* hexagonal WSi2 in P6222: DFT (PBEsol) mean atomic volume 13.4 Å³ per atom [experiment: WSi2 (I4/mmm): volume 13.48 Å³/atom (diffraction)]
* ThIrCd in P-62m: DFT (PBEsol) mean atomic volume 21.7 Å³ per atom
* Ga2B3P5 in Imm2, uniaxial strain ε = -2.4% along [001]: DFT (PBEsol) mean atomic volume 14.4 Å³ per atom
* Ta4NbW3C4 in Pm: MACE-MPA-0 (machine-learned potential) mean atomic volume 13.3 Å³ per atom
* ordered Ga0.5Al0.5P0.25Sb0.75 in Pm: PBE+D3 mean atomic volume 27.3 Å³ per atom
* AuCu3-type ScIn3: CHGNet 0.3.0 (machine-learned potential) mean atomic volume 23.9 Å³ per atom [experiment: volume 22.18 Å³/atom (diffraction)]
* AsS in Fm-3m: DFT (LDA) mean atomic volume 18.0 Å³ per atom [experiment: AsS (P21/c): volume 25.13 Å³/atom (293 K, diffraction)]
* TaVO5 in I4mm, under an applied pressure of 4 GPa: PET-MAD-S 1.6 (machine-learned potential) mean atomic volume 16.5 Å³ per atom [experiment: TaVO5 (Pnma) at ambient pressure: volume 16.19 Å³/atom (diffraction)]
* ordered GaP0.375As0.625 in P2, uniaxial strain ε = -1.5% along [100]: DFT (PBEsol) mean atomic volume 21.5 Å³ per atom
* HfO2 in Pca2_1: DFT (LDA) mean atomic volume 10.7 Å³ per atom [experiment: HfO2 (P21/c): volume 11.53 Å³/atom (diffraction)]
* Pb4C3Ge in P-4m2: PBE+D3(BJ) mean atomic volume 21.8 Å³ per atom
* ordered PbS0.2Se0.8 in Immm, uniaxial strain ε = +2.4% along [001]: GFN1-xTB (tight binding) mean atomic volume 25.5 Å³ per atom
* ZrSi in F-43m, at 12 GPa: MACE-MPA-0 (machine-learned potential) mean atomic volume 24.2 Å³ per atom [experiment: ZrSi (Cmcm) at ambient pressure: volume 17.49 Å³/atom (diffraction)]
* ordered Hg0.5Zn0.5Se in P3m1, P3m1 atomic arrangement with 12% mixed pairs: DFT (PBE) mean atomic volume 27.1 Å³ per atom
* ZnFeO2 in Pmmm: PET-OMat-S (machine-learned potential) (remark: doubtful) mean atomic volume 10.5 Å³ per atom
* LuYO3 in P3m1, -1% biaxial strain in the (0001) plane: PET-OMat-S (machine-learned potential) mean atomic volume 13.1 Å³ per atom
* ordered GaTe0.5Se0.5 in P3m1, under biaxial strain of +0.8% in the (0001) plane: DFT (LDA) mean atomic volume 26.2 Å³ per atom
* In2AuCl3 in P-3m1: PET-MAD-S 1.6 (machine-learned potential) mean atomic volume 27.9 Å³ per atom
* MgCuPCl in Pmm2, uniaxial strain ε = -0.75% along [100]: PW91 mean atomic volume 22.6 Å³ per atom
* MnZnSe2 in C2/m: PET-OMat-S (machine-learned potential) mean atomic volume 19.9 Å³ per atom
* PbSiAs2 in R3m: DFT (LDA) mean atomic volume 27.6 Å³ per atom
* MgAlCH in P4/mmm, uniaxial strain ε = -0.75% along [110]: DFT (PBEsol) mean atomic volume 9.8 Å³ per atom
* GeSb2S4 in R-3m, under biaxial strain of +1% in the (0001) plane: DFT (LDA) (remark: doubtful: it relaxed to a cell whose proportions differ from the given one's by over 8%) mean atomic volume 21.0 Å³ per atom
* ZrTaC2 in P4/mmm: DFT (r2SCAN) mean atomic volume 12.0 Å³ per atom